{"formula": "NiAs-type AuSn", "case": "-1.2% equibiaxial strain in (0001)", "xc": "vdW-DF", "calculated band gap Eg [eV]": 0.00, "experiment": "unstrained AuSn (B8_1, P63/mmc): band gap 0 eV (a metal, no gap)"}
{"formula": "Hf3Se2", "sg": "I4/mmm, #139", "xc": "BEEF-vdW", "calculated band gap Eg [eV]": 0.00}
{"formula": "BaHfN2", "sg": "I-42d, #122", "xc": "RS-DDH", "calculated band gap Eg [eV]": 3.30, "experiment": "BaHfN2 (P4/nmm): band gap 2.17 eV (polycrystal, optical absorption edge)"}
{"formula": "SrPd2SiP", "sg": "I4mm, #107", "case": "using the SrPd2GeP cell parameters", "xc": "r2SCAN+SOC", "calculated band gap Eg [eV]": 0.00}
{"formula": "In3Ga5Se5S3", "sg": "P3m1, #156", "case": "at p = 3 GPa", "xc": "HISS", "calculated band gap Eg [eV]": 1.80}
{"formula": "Y2InO", "sg": "R-3m, #166", "xc": "HSE", "calculated band gap Eg [eV]": 0.00}
{"formula": "CoPd5", "sg": "Cmmm", "xc": "HSE", "calculated band gap Eg [eV]": 0.00}
{"formula": "AlN", "case": "-2.25% equibiaxial strain in (11-20)", "xc": "HSE", "calculated band gap Eg [eV]": 5.78, "experiment": "unstrained AlN (adamantine, P63mc): band gap 6.2 eV (300 K)"}
{"formula": "Sr2AuSb", "sg": "Amm2, #38", "xc": "HSE", "remark": "doubtful", "calculated band gap Eg [eV]": 0.17}
{"formula": "alpha-quartz SiO2", "sg": "P3221", "xc": "r²SCAN", "calculated band gap Eg [eV]": 6.60, "experiment": "optical gap 8.5 eV (the onset of absorption, not the exciton's peak, at 80 K, by optical absorption, on a single crystal)"}
{"formula": "Tl2CdZnF6", "sg": "P4/mmm, #123", "xc": "LDA (VWN)", "calculated band gap Eg [eV]": 3.48}
{"formula": "MgBe2Zn2Te5", "sg": "R3m, #160", "xc": "HSE", "calculated band gap Eg [eV]": 2.77}
{"formula": "Hf2Mo", "sg": "P-3m1", "xc": "DFT-LDA", "calculated band gap Eg [eV]": 0.00}
{"formula": "grumiplucite (HgBi2S4)", "xc": "HSE", "calculated band gap Eg [eV]": 2.06, "experiment": "band gap 1.41 eV (powder, diffuse reflectance)"}
{"formula": "SrHN", "sg": "Cmcm", "xc": "GGA-PBEsol", "calculated band gap Eg [eV]": 1.18}
{"formula": "HfRuCoAl", "sg": "F-43m, #216", "xc": "HSE", "remark": "doubtful", "calculated band gap Eg [eV]": 0.57}
{"formula": "Cd2Zn3Se3TeS", "sg": "Cm, #8", "xc": "GGA-PBEsol", "calculated band gap Eg [eV]": 0.45}
{"formula": "Cu2Ta3", "sg": "P-3m1, #164", "xc": "r²SCAN", "calculated band gap Eg [eV]": 0.00}
{"formula": "CdZn2S3", "sg": "I-4m2, #119", "case": "+1.5% equibiaxial strain in (001)", "xc": "HSE", "calculated band gap Eg [eV]": 2.78}
{"formula": "InAlB2N4", "sg": "Pm, #6", "case": "using the GaAlB2N4 cell parameters", "xc": "M05", "calculated band gap Eg [eV]": 5.00}
{"formula": "TiNi2P2", "sg": "P-3m1, #164", "xc": "mBEEF", "calculated band gap Eg [eV]": 0.00}
{"formula": "Ti2CAs", "sg": "P63/mmc", "xc": "HSE", "calculated band gap Eg [eV]": 0.00}
{"formula": "Be4Zn4S5Se3", "sg": "P3m1, #156", "xc": "r2SCANh", "calculated band gap Eg [eV]": 3.32}
{"formula": "HgZn4STe4", "sg": "R3m, #160", "case": "+1% [1-100] uniaxial strain, lateral dimensions fixed", "xc": "HSE", "calculated band gap Eg [eV]": 0.68}